{"compound": "rhombohedral potassium metaniobate", "space_group": "R3m", "method": "DFT (PBEsol)", "V/N [Å3/atom]": 12.8, "expt.": "KNbO3 (P4mm): volume 12.98 Å³/atom (diffraction)"}
{"compound": "Sr₂V₂O₇ (distrontium divanadate)", "space_group": "C2/m", "method": "PBEsol0", "calculated energy gap [eV]": 5.63, "expt.": "Sr2V2O7 (P-1): band gap 2.97 eV (powder, UV-visible absorption edge)"}
{"compound": "Ti₃NbSb₂P₂", "space_group": "P3m1", "system": "-1.5% uniaxial deformation along [0001]", "method": "PET-OMat-S (machine-learned potential)", "lowest ω_opt(Γ) (< 0 if imaginary) [1/cm]": 94.76}
{"compound": "Mg4Pt3AuGa2", "space_group": "C2", "system": "+3% biaxial strain in the (001) plane, other dimensions held", "method": "HSE06 hybrid DFT", "density of states within about 0.2 eV of the Fermi energy [states/eV per atom]": 0.264, "energy relative to the unstrained structure [meV atom⁻¹]": 22.31, "mean in-plane stress σ∥ (positive = tensile) [GPa]": 6.205}
{"compound": "AgAu", "space_group": "Pmmn", "method": "PET-OMAD-S (machine-learned potential)", "GH [GPa]": 36.07, "polycrystalline Young's modulus (Hill) [GPa]": 99.59, "Poisson's ratio (Hill)": 0.381, "vL (polycrystal) [km s⁻¹]": 3.520, "transverse elastic wave velocity in the polycrystal [km s⁻¹]": 1.546, "elastic Debye temperature θD [K]": 203.0}
{"compound": "chi-Co₃W", "system": "(101̄0)-plane biaxial strain: -1.5%", "method": "PBEsol+DMFT", "maximum long-time d-shell magnetic moment in the paramagnetic phase [μ_B]": 0.221, "maximum short-time (τ = 0) d-shell moment [μ_B]": 1.455, "QP mass enhancement": 1.493}
{"compound": "Zn₂AuMg", "space_group": "I4̄m2", "method": "SOGGA11", "density of states within about 0.2 eV of the Fermi energy [states/eV per atom]": 0.253, "mean magnitude of the group velocity on the Fermi surface [10⁵ m/s]": 10.78}
{"compound": "2H-aluminum monophosphide", "system": "at 3 GPa", "method": "r2SCAN meta-GGA", "lowest ω_opt(Γ) (< 0 if imaginary) [1/cm]": 106.8, "orientation-averaged phonon thermal conductivity at 300 K [W m-1 K-1]": 100.4, "κph(300 K) perpendicular to the c axis [W m-1 K-1]": 102.5, "lattice contribution to the c-axis thermal conductivity at 300 K [W m-1 K-1]": 96.34, "mean phonon thermal conductivity κph at 300 K, excluding phonon-isotope scattering [W m-1 K-1]": 100.4, "expt.": "AlP (F-43m) at ambient pressure: thermal conductivity 0.9 W/(cm K) (300 K); AlP (zincblende, F-43m) at ambient pressure: thermal conductivity 90 W/(m K) (298 K), thermal conductivity 0.9 W/(cm K)"}
{"compound": "Co₂YBGe", "space_group": "I4mm", "method": "r2SCAN-L", "density of states within about 0.2 eV of the Fermi energy [states/eV per atom]": 0.483}
{"compound": "rocksalt boron monophosphide", "method": "rSCAN", "remark": "doubtful: it includes the strain energy of another functional's geometry", "relative energy vs. the sphalerite-type polymorph [meV atom⁻¹]": 1195}
{"compound": "AlAu₆Ta", "space_group": "P4/mmm", "method": "AM05", "density of states within about 0.2 eV of the Fermi energy [states/eV per atom]": 0.324}
{"compound": "Zn₄BeSe₅", "space_group": "R3m", "method": "r2SCAN meta-GGA", "remark": "without LO-TO splitting", "maximum zone-center phonon frequency (no LO-TO splitting) [1/cm]": 525}
{"compound": "Mn₃LiS₄F₂", "space_group": "P3̄m1", "system": "+2% uniaxial deformation along [112̄0], cell otherwise fixed", "method": "rVV10", "density of states within about 0.2 eV of the Fermi energy [states/eV per atom]": 0.385, "spin polarization near the Fermi level [%]": 64.47, "maximum atom-resolved spin moment [μ_B]": 3.998, "energy relative to the unstrained structure [meV atom⁻¹]": 2.051, "uniaxial tensile stress (negative in compression) [GPa]": 2.037}
{"compound": "Ta3Cu2", "space_group": "I4/mmm", "method": "LAK", "density of states within about 0.2 eV of the Fermi energy [states/eV per atom]": 0.485}
{"compound": "ordered Hg₀.₄Zn₀.₆S", "space_group": "R3m", "method": "HSEsol", "V/N [Å3/atom]": 21.5}
{"compound": "TiTa2W3", "space_group": "P4/mmm", "method": "r2SCAN+SOC", "density of states within about 0.2 eV of the Fermi energy [states/eV per atom]": 1.048}